Simulation summary

| compound | symmetry | case | theory | remark | result | experiment |
|---|---|---|---|---|---|---|
| HfTaAl₂ | Cmmm | - | SevenNet-0 (machine-learned potential) | doubtful: it relaxed to a cell whose proportions differ from the given one's by over 8% | bulk modulus 133 GPa | - |
| SrCaMgPSb | Cmc2₁ | - | DFT (LDA) | - | hole mass (harmonic mean over directions) 0.404 m_e | - |
| In₂GaAlAs₄ | Pmm2 | - | PET-MAD-S 1.6 (machine-learned potential) | - | volume 25.5 Å³/atom | - |
| Ni5AgSn2 | Amm2 | - | DFT (PBEsol) | - | density of states within about 0.2 eV of the Fermi level 0.612 states/eV per atom; shear modulus (Hill average) 57.46 GPa; Young's modulus (Hill average) 155.1 GPa; Poisson's ratio (Hill average) 0.349; longitudinal speed of sound in a polycrystal 4.995 km/s; transverse speed of sound in a polycrystal 2.402 km/s | - |
| Sr₂SiO₄ | I4/mmm | - | DFT (PBEsol) | - | bulk modulus 139 GPa | - |
| SrHfAu₂ | P4/mmm | - | DFT (LDA) | - | volume 21.2 Å³/atom | - |
| Ti₂MoGe₂Si₄ | C222 | - | MACE-MPA-0 (machine-learned potential) | - | bulk modulus 171 GPa | - |
| La₂TaNbS₈ | C2 | - | PBEsol+DMFT | - | largest lasting moment of a d shell in the paramagnet 0.073 μB; largest instantaneous moment of a d shell 1.629 μB | - |
| ordered Cd₀.₅Zn₀.₅Te | Pmc2₁ | - | hybrid DFT (HSE06) | - | density 5.603 g/cm³; mean distance to the nearest neighbour 2.707 Å; lattice constant a 4.474 Å; lattice constant b 7.784 Å; lattice constant c 7.368 Å; mean distance from Zn to its 4 nearest neighbours 2.676 Å | - |
| CaBiO₃ | R3 | - | SevenNet-l3i5+D3(BJ) (machine-learned potential) | - | volume 14.9 Å³/atom | - |
| YMoGe | P4/nmm | - | PBEsol+DMFT | - | computed band gap 0.00 eV | - |
| YNi₂Si₂ | I4/mmm | - | hybrid DFT (HSE06) | without LO-TO splitting | highest zone-center phonon frequency 383 cm-1 | - |
| CdSnAsSb | R3m | +4.5% uniaxial strain along [0001] | BLYP | - | volume 36.0 Å³/atom | - |
| V3Zn6Al2Ga | C2/m | at 2 GPa | HISS | - | density of states within about 0.4 eV of the Fermi level 0.207 states/eV per atom | - |
| K₂MoCl₄Br₂ | I4/mmm | - | DFT (PBEsol) | - | density of states within about 0.2 eV of the Fermi level 0.555 states/eV per atom; spin polarisation near the Fermi level 100 %; largest spin moment on one atom 1.423 μB | - |
| SnSi3 | Pmmn | -1.5% biaxial strain in the (010) plane | DFT (LDA) | - | energy relative to the unstrained cell 5.492 meV/atom; mean in-plane stress, positive in tension -2.538 GPa | - |
| TiCu3 | P4/mmm | - | DFT (LDA) | doubtful | formation energy 0.14 eV/atom | - |
| In2AlNAs2 | P3m1 | - | DFT (PBEsol) | - | elastic Debye temperature 284.0 K | - |
| MnGaGe | P4/nmm | -1.6% uniaxial strain along [100] | PBEsol+DMFT | - | largest lasting moment of a d shell in the paramagnet 2.359 μB; largest instantaneous moment of a d shell 2.866 μB | - |
| MgAgZn | I4mm | - | DFT (r2SCAN) | doubtful | resistivity times mean free path, ρλ (along c) 12.51 10⁻¹⁶ Ω m² | - |
| W₄Nb₃Mo | Cm | +1.5% biaxial strain in the (001) plane, other dimensions held | DFT (PBEsol) | without LO-TO splitting | highest zone-center phonon frequency 265 cm-1 | - |
| RbCl | P6₃/mmc | - | DFT (LDA) | - | energy relative to the rocksalt structure 20.64 meV/atom | - |
| ordered ZnS₀.₅Te₀.₅ | P3m1 | +1.5% uniaxial strain along [0001] | DFT (PBEsol) | - | energy relative to the unstrained cell 1.386 meV/atom; uniaxial stress, positive in tension 1.542 GPa | - |
| Y3Ru2In | P4/mmm | - | hybrid DFT (HSE06) | without LO-TO splitting | highest zone-center phonon frequency 220 cm-1 | - |
| h-BN | P63/mmc | - | rVV10 | - | volume 9.1 Å³/atom | volume 9.04 Å³/atom (diffraction) |
| lime (CaO) | - | +4.5% shear strain between [110] and [001] | optB86b-vdW | - | energy relative to the unstrained cell 6.566 meV/atom; shear stress 3.384 GPa | - |
| Hg2SiS4 | I-42m | - | DFT (LDA) | - | formation energy -0.47 eV/atom | - |
| W₂TiMoS₈ | Pmm2 | - | hybrid DFT (HSE06) | doubtful: it includes the strain energy of another functional's geometry | formation energy -0.96 eV/atom | - |
| Ce₂Co₂Si₃Ge₃ | C2 | - | DFT (PBEsol) | - | longitudinal speed of sound in a polycrystal 5.501 km/s; transverse speed of sound in a polycrystal 3.079 km/s; elastic Debye temperature 400.7 K | - |
| GdTeSe2O | P4/nmm | +2.4% shear strain between [100] and [001] | PET-OMat-S (machine-learned potential) | - | energy relative to the unstrained cell 0.687 meV/atom; shear stress 0.399 GPa | - |
| Mg2TiSe4 | Fd-3m | at 1.5 GPa | DFT (LDA) | - | lowest optical phonon at the zone centre (negative if imaginary) 53.87 cm⁻¹ | - |
| ScGaAlN₃ | Imm2 | -2% biaxial strain in the (001) plane | LAK | - | computed band gap 2.16 eV | - |